First-principles data

r2SCAN meta-GGA run on Sc2GaAlO6 [Cm], -3% uniaxial strain along [010], other dimensions held finished: theoretical E_g = 3.45 eV
PET-OMAD-S (machine-learned potential) run on Sn3C2Ge [I-4m2] finished: lowest zone-center optical phonon frequency (negative if imaginary) = 77.88 1/cm
DFT (PBE) run on ordered Cs₂Hg₀.₅Cd₀.₅Te [R-3m, #166] (remark: doubtful) finished: hole effective mass (harmonic mean over directions) = 0.922 m_e
PET-OMAD-S (machine-learned potential) run on Al2PCl [R-3m] (remark: without LO-TO splitting) finished: highest Γ-point phonon frequency = 303 1/cm
DFT (PBE) run on tantalum molybdenum platinum silicide TaMoPt₄Si₆ [Pm, #6] finished: length of lattice vector a = 5.532 Å, lattice parameter b = 3.554 Å, c lattice constant = 9.291 Å, density = 11.14 g/cm^3, nearest-neighbor distance averaged over all atoms = 2.462 Å, β (conventional cell) = 90.14 °
DFT-LDA run on PbSe [Cmcm] finished: ΔH_f = -0.54 eV atom⁻¹ [measured: PbSe (cubic, Fm-3m): formation enthalpy -103 kJ/mol]
DFT (PBEsol) run on CdPbSeTe [P3m1, #156] finished: ΔH_f = -0.31 eV atom⁻¹
DFT (PBE) run on GaAlBN3 [P3m1], at 4.5 GPa finished: length of lattice vector a = 2.970 Å, c lattice constant = 14.59 Å, density = 4.455 g/cm^3, nearest-neighbor distance averaged over all atoms = 1.732 Å, shortest N–neighbor distance in the first coordination shell = 1.510 Å, longest N bond length in the first coordination shell = 1.948 Å
DFT (PBEsol) run on Y₂NiSiS₆ [P4/mmm, #123] (remark: without LO-TO splitting) finished: highest Γ-point phonon frequency = 429 1/cm
GFN1-xTB (tight binding) run on InGa₂BAs₄ [P3m1, #156] finished: volume per atom = 21.5 A^3/atom
DFT (PBE) run on Ag2FI [R-3m] finished: ΔH_f = -0.59 eV atom⁻¹
revPBE run on hcp Pt [P63/mmc] finished: volume per atom = 15.9 A^3/atom [measured: Pt (Fm-3m): volume 15.09 Å³/atom (diffraction)]